First-principles data

Calculations on ScAuGe (P63mc) with r²SCAN yield a cell volume per atom of 19 A^3/atom. In experiments on it, the volume is 18.34 Å³/atom (diffraction).

With r2SCAN+D4, we obtain for Cu2ZrBr3Cl3 (R3) a cell volume per atom of 25 A^3/atom.

With r2SCAN+D4, we obtain for Bi2PtTe2Se3 (P-3m1) a cell volume per atom of 28 A^3/atom.

With r²SCAN, we obtain for HfTaTc (P4/nmm) a cell volume per atom of 18 A^3/atom.

Calculations on Sc2Ti3CN4 (R-3m) with r²SCAN yield a cell volume per atom of 10 A^3/atom.

Calculations on KAuC3 (P-3m1) with r2SCAN+rVV10 yield a cell volume per atom of 17 A^3/atom.

With r²SCAN, we obtain for Li2MgH4 (Fd-3m) a cell volume per atom of 10 A^3/atom.

Calculations on defect chalcopyrite CdGa2Te4 (I-4) with r2SCAN+rVV10 yield a cell volume per atom of 32 A^3/atom. Experimentally, it has a volume of 31.32 Å³/atom (diffraction).

Calculations on CsNb2HO5 (P2) with r²SCAN yield a cell volume per atom of 15 A^3/atom.

Calculations on NbO2Br (P21/m) with HSE06+D3 yield a cell volume per atom of 17 A^3/atom.

Calculations on CeFeSi2 (P21/m) with r²SCAN yield a cell volume per atom of 17 A^3/atom.

With r²SCAN, we obtain for Mg2Pd (I4/mcm) a cell volume per atom of 19 A^3/atom.

Calculations on Li2MgCl4 (Pmn21) with GGA-PBEsol yield a cell volume per atom of 24 A^3/atom.

Calculations on LiSrN (P42/mmc) with r2SCAN+rVV10 yield a cell volume per atom of 18 A^3/atom.

With r2SCAN+rVV10, we obtain for antiperovskite Y3SnC a cell volume per atom of 23 A^3/atom.

With r²SCAN, we obtain for B2 PtAl a cell volume per atom of 14 A^3/atom.